Crystal, Space group, Method, Remark, ΔEf [eV/atom], experiment
tetragonal Ba4As2O, #107, r²SCAN, -, -1.8, -
tetragonal AlHgCdCuS4, #82, SCAN, doubtful: it includes the strain energy of another functional's geometry, -0.8, -
orthorhombic Sc3As2S, #71, SevenNet-l3i5 (machine-learned potential), -, -1.6, -
tetragonal Os2PuSi2, #139, r²SCAN, doubtful: it includes the strain energy of another functional's geometry, -0.7, -
LaNiSnSi, Cmcm, SOGGA, doubtful: it includes the strain energy of another functional's geometry, -0.8, -
orthorhombic Zn6Au8TiHf, #65, WC, doubtful: it includes the strain energy of another functional's geometry, -0.3, -
tetragonal Co2Fe3, #139, HSE, doubtful: it includes the strain energy of another functional's geometry, -0.3, -
tetragonal PdCoCaGe2, #119, GGA-PBEsol, -, -0.6, -
Mg4PbSe5, Imm2, HSE, -, -1.2, -
monoclinic Ni3PtGe4, #6, GGA-PBEsol, -, -0.4, -
B2 ScZn, Pm-3m, DFT-LDA, doubtful: it includes the strain energy of another functional's geometry, -0.3, "formation enthalpy = -83 kJ/mol, or -0.4301 eV/atom (298 K, high-temperature direct synthesis calorimetry)"
monoclinic aluminum tantalate, #13, GGA-PBEsol, -, -3.0, -